Calculated properties

HSE06+D3(BJ) gives trigonal ReWSe3Te in P3m1, no. 156 an atomic volume of 19.5 Å^3/atom.
CHGNet 0.3.0 (machine-learned potential) gives Heusler FeCo2Ga (-1.5% uniaxial strain along [111]) a strain-induced change in total energy of 1.633 meV atom⁻¹ and an axial stress under uniaxial loading (tensile positive) of -3.043 GPa.
PET-OMAD-S (machine-learned potential) gives Ir4Bi4TeSe3 in R3 a heat of formation of -0.24 eV atom⁻¹.
GFN1-xTB (tight binding) gives HfSi3C4 in R3m an atomic volume of 12.5 Å^3/atom.
HSE06 gives tetragonal Cr3WSb8 in P422, no. 89 an atomic volume of 21.9 Å^3/atom.
BKS (force field) gives β-cristobalite SiO2 in I-42d, no. 122 (-2% uniaxial strain along [110]) an atomic volume of 16.5 Å^3/atom. Experiment gives unstrained SiO2 (P3221) a volume of 13.03 Å³/atom (diffraction).
r2SCAN predicts that cubic Na3Sb in Fm-3m (+0.5% uniaxial strain along [001]) has a computed E_g of 1.20 eV. Experimentally, Na3Sb (hexagonal, Na3As type, P63/mmc) has a band gap of 1.1 eV (n-type).
PBEsol predicts that AlB in R-3m (on the lattice of MgB) has a density of electronic states g(E) within roughly 0.2 eV on either side of the Fermi level of 0.222 states/eV per atom and a mean magnitude of the group velocity on the Fermi surface of 12.33 10⁵ m/s.
PBEsol gives Lu2NbBiO8 in C2 a heat of formation of -2.62 eV atom⁻¹.
PET-OMAD-S (machine-learned potential) predicts that tetragonal BaCu2As2 in P4/nmm, no. 129 (+2.4% shear strain between [001] and [100]) has a lowest zone-centre optic mode frequency (negative when imaginary) of 38.24 cm^-1.
HSE06 predicts that tetragonal V4RhAu3 in I4/mmm, no. 139 (remark: doubtful: a missing or small moment may come from starting with too little spin, or none) has an atomic volume of 14.5 Å^3/atom.
PBEsol gives tetragonal Zn5SSe4 in I-4, no. 82 (remark: without LO-TO splitting) an ω_max(Γ) of 300 cm^-1.
optB86b-vdW gives tetragonal HfSnO4 in I41/a, no. 88 (remark: doubtful: the cell and its end members may not have kept one structure) an enthalpy of mixing ΔH_mix from the P42/nmc end members HfO2 and SnO2 of -18.03 meV atom⁻¹.
HSE06 gives HfCo3Zn2 in P4/mmm (remark: doubtful: the cell isn't fully relaxed) a net spin moment of 0.74 Bohr magnetons per atom.
HSE06 predicts that monoclinic In5P4Sb in Cm, no. 8 has a computed E_g of 0.74 eV.
MACE-MPA-0 (machine-learned potential) predicts that cubic NaPd2H in Fd-3m, no. 227 has a longitudinal acoustic velocity (polycrystalline average) of 3.908 km/s, a speed of sound (shear waves, polycrystal) of 1.726 km/s and a Debye temperature (elastic) of 228.3 K.